DFT results

[r2SCAN] lithium ditellurite (Li2Te2O5) (Pbcn, no. 60): volume = 14.2 Å³/atom [experiment: Li2Te2O5 (P21/c): volume = 13.79 Å³/atom (diffraction)]
[r2SCAN] ordered Mg0.5Zn0.5SiO3 (R3, no. 146): volume = 8.4 Å³/atom
[r2SCAN] Al4Cu3PS6 (R3, no. 146): volume = 18.6 Å³/atom
[r2SCAN] tin(II) sulfate (SnSO4) (Cmcm, no. 63): volume = 15.0 Å³/atom [experiment: SnSO4 (Pnma): volume = 13.87 Å³/atom (diffraction)]
[r²SCAN+rVV10] In11Ni9RbCs (P-3m1, no. 164): volume = 20.9 Å³/atom
[r2SCAN] Zn2Ni3Tm6 (I4/mmm, no. 139): volume = 20.3 Å³/atom
[r²SCAN+rVV10] PdK2Te2 (Immm, no. 71): volume = 31.9 Å³/atom
[r²SCAN+U+rVV10] W2Tl2O7 (P2_1/c, no. 14): volume = 15.0 Å³/atom
[r2SCAN] B2 PdMg: volume = 15.7 Å³/atom [experiment: volume = 15.78 Å³/atom (diffraction)]
[r2SCAN] Sr3NaSbO6 (C2, no. 5): volume = 16.8 Å³/atom
[r2SCAN] Mg30BaB42 (P3, no. 143): volume = 11.8 Å³/atom
[r2SCAN] vanadium(II) sulfide (VS) (P6_3/mmc, no. 194): volume = 15.7 Å³/atom [experiment: volume = 14.21 Å³/atom (diffraction)]
[r²SCAN+rVV10] W4KN5 (P4/mmm, no. 123): volume = 13.1 Å³/atom
[r2SCAN] BaCsF3 (Pnma, no. 62): volume = 24.6 Å³/atom
[LDA] Sn5Ni2 (I4/mmm, no. 139): volume = 20.4 Å³/atom
[r2SCAN] SnCa4Se4S (C2/m, no. 12): volume = 26.0 Å³/atom
[r2SCAN] thallium(I) uranate (Tl2UO4) (Pbam, no. 55), no spin: volume = 18.9 Å³/atom
[r2SCAN] Pt4W (I4/m, no. 87): volume = 15.2 Å³/atom
[HSEsol] MgZnGeSeBrCl3 (P3m1): volume = 25.1 Å³/atom
[r2SCAN] Ge7Si (R3m): volume = 22.4 Å³/atom
[HSE06] Ga2PbO4 (Ama2, no. 40): volume = 15.2 Å³/atom [experiment: volume = 15.07 Å³/atom (diffraction)]
[r2SCAN] half-Heusler niobium iron antimonide: volume = 17.3 Å³/atom
[r2SCAN] CuCoFe4As4 (I-4, no. 82): volume = 14.9 Å³/atom
[r2SCAN] Pd2Mg3 (P4/mbm, no. 127): volume = 17.5 Å³/atom
[HSEsol] Ag16Al8ReB7Se32 (P-4): volume = 21.6 Å³/atom
[r²SCAN+rVV10] ordered Na0.5Li0.5La3Co2ZnB2 (P4mm, no. 99): volume = 20.4 Å³/atom
[r²SCAN+rVV10] Al2Ti3N2 (R-3m, no. 166): volume = 12.4 Å³/atom
[r2SCAN] Y2SnC4N8 (P2_1/m, no. 11): volume = 13.6 Å³/atom
[r²SCAN+rVV10] Co3Ta2TiSi2P (Imm2, no. 44): volume = 14.1 Å³/atom
[r²SCAN+rVV10] Cd14TiSe16 (P-421m): volume = 28.4 Å³/atom
[r2SCAN] L12 Pt3Cr (Pm-3m, no. 221): volume = 14.8 Å³/atom [experiment: volume = 14.52 Å³/atom (diffraction)]
[PBEsol] tungstia (WO3) (P6/m, no. 175): volume = 14.3 Å³/atom [experiment: WO3 (P21/c): volume = 13.24 Å³/atom (diffraction)]